Calculated properties

When C8H10 (P21/c) at ambient pressure is measured, the volume is 9.18 Å³/atom (160 K, diffraction). C8H10 [P21/c, monoclinic] (at a pressure of 1 GPa) was studied in PET-OMat-S+D3(BJ) (machine-learned potential), where its average volume per atom equals 8 Å³ per atom.